Compound & Symmetry & Case & Functional & Remark & Result & expt. \\
\hline
Mg6RhPt5 & #65 & -4.5% [010] uniaxial strain, lateral dimensions fixed & LDA (VWN) & - & average DOS within approximately ±0.4 eV of the Fermi level 0.239 states/eV per atom & - \\
ZrTaMo4 & #65 & - & LDA & doubtful: it includes the strain energy of another functional's geometry & ΔEf -0.09 eV/atom & - \\
Sc2MnTeO8 & #65 & FM ordering & r²SCAN & doubtful: two programs disagree under PBEsol & reflectivity at 589 nm 19.71 %; 193 nm extinction coefficient 1.162 & - \\
InGa7Se7S & #156 & (0001) biaxial strain, ε = +3% & r2SCAN+D3(BJ) & - & hole eff. mass (directional harmonic avg.) 0.255 m0; elastic strain energy 15.44 meV/atom; half-trace of the in-plane stress tensor (compression negative) 3.235 GPa & - \\
Ti4Mn3Rh & #123 & uniaxially strained by -1.5% along [110] & MACE-MPA-0 (machine-learned potential) & - & V/N 13.5 Å³/atom & - \\
carborundum & #156 & - & GGA-PBEsol & without LO-TO splitting & highest-frequency Γ mode without LO–TO splitting 922 cm-1 & SiC (3-layer polytype, F-43m): highest zone-centre phonon = 795 cm⁻¹ (Raman) \\
Ti2CoVSi2 & R3m & - & r²SCAN & - & magnetic moment per atom 0.28 Bohr magnetons per atom & - \\
LuAgTeSe & P2/m & - & GGA-PBEsol & - & hole eff. mass (directional harmonic avg.) 0.153 m0 & - \\
Fe6NO & R-3 & - & GGA-PBEsol & - & ΔEf -0.18 eV/atom & - \\
BaOsF6 & R-3m & - & SevenNet-0 (machine-learned potential) & - & Hill-averaged shear modulus GH 9.02 GPa; Hill-averaged Young's modulus 25.47 GPa; elastic stiffness c11 60.62 GPa; elastic stiffness c12 52.89 GPa; elastic stiffness c13 31.40 GPa; elastic stiffness c33 80.39 GPa & - \\
InAl2Ga2Sb5 & #9 & - & PET-OMat-S (machine-learned potential) & - & longitudinal wave velocity of the polycrystalline aggregate 3.972 km s⁻¹; vt (polycrystal) 2.267 km s⁻¹; θD from elastic constants 237.9 K & - \\
Nb3Mo2Ru & #65 & (001) biaxial strain, ε = -0.75% & r²SCAN & - & longest Ru–neighbour distance in the first coordination sphere 2.776 Å; strain component in the direction normal to (001) 0.497 % & - \\
In4GaSb4As & #119 & - & GGA-PBEsol & - & lowest zone-center optical phonon frequency (negative if imaginary) 31.92 cm-1 & - \\
TiRhAgSn & #216 & - & PET-MAD-S 1.6 (machine-learned potential) & - & lowest zone-center optical phonon frequency (negative if imaginary) 92.81 cm-1 & - \\
Ru2NiAl4 & R-3m & - & LAK & - & ΔEf -0.56 eV/atom & - \\
BaCaAu2As2 & #164 & - & PET-OMat-S (machine-learned potential) & - & ΔEf -0.90 eV/atom & - \\
H6VO3F3 & #160 & pressurized to 6 GPa & GGA-PBEsol & - & magnetic moment per atom 0.15 Bohr magnetons per atom & - \\
Cs2SrTe2 & #72 & - & GGA-PBEsol & - & V/N 51.8 Å³/atom & - \\
FeCuAl & #129 & up-down-up-down spin configuration & r²SCAN & - & magnetic moment per atom 0.00 Bohr magnetons per atom & - \\
CdMnO3 & #140 & - & TPSS & not the ground state; doubtful: it includes the strain energy of another functional's geometry & ΔEf -1.40 eV/atom & - \\
HgSnBi2 & #59 & - & optB88-vdW & doubtful: it includes the strain energy of another functional's geometry & ΔEf 0.03 eV/atom & - \\
Cr2Ru & #227 & pressurized to 4.5 GPa & SCAN & - & average DOS within approximately ±0.2 eV of the Fermi level 0.715 states/eV per atom & - \\
Ti2MnRh2NiGa2 & #115 & - & AM05 & doubtful: it includes the strain energy of another functional's geometry & ΔEf -0.69 eV/atom & - \\
lutecium & #194 & - & GGA-PBEsol & - & average DOS within approximately ±0.2 eV of the Fermi level 1.640 states/eV per atom; mean carrier speed at the Fermi energy 3.037 10⁵ m/s & - \\
bismuth orthoniobate & #36 & uniaxially strained by +2% along [100] & r²SCAN & - & V/N 13.9 Å³/atom & unstrained BiNbO4 (P-1): volume = 13.55 Å³/atom (diffraction) \\
CH7N7O4 & #7 & (001) biaxial strain, ε = +1.5% & HSE06+BSE & - & lowest direct exciton binding energy 3.256 eV & - \\
La2BiTe & Cmme & - & GGA-PBEsol & - & V/N 34.0 Å³/atom & - \\
Sn4TeS7 & P3m1 & - & MACE-MPA-0+D3(BJ) (machine-learned potential) & - & Hill-averaged shear modulus GH 22.24 GPa; Hill-averaged Young's modulus 55.38 GPa; elastic stiffness c11 118.2 GPa; elastic stiffness c12 41.85 GPa; elastic stiffness c13 11.97 GPa; elastic stiffness c33 32.70 GPa & - \\
elpasolite CABB & - & (001) biaxial strain, ε = -1.2% & SCAN & - & hole eff. mass (directional harmonic avg.) 0.339 m0; elastic strain energy 1.942 meV/atom; half-trace of the in-plane stress tensor (compression negative) -0.667 GPa & - \\
montroydite (mercury oxide) & - & (010) biaxial strain, ε = -1.6% & rev-vdW-DF2 & - & elastic strain energy 3.385 meV/atom; half-trace of the in-plane stress tensor (compression negative) -1.981 GPa & - \\
Rh2Pt4In7Sn & #6 & uniaxially strained by -0.8% along [100] & HSE & - & calculated band gap Eg 0.00 eV & - \\
Zr4TaN4 & #87 & - & LDA & - & average DOS within approximately ±0.2 eV of the Fermi level 0.324 states/eV per atom & - \\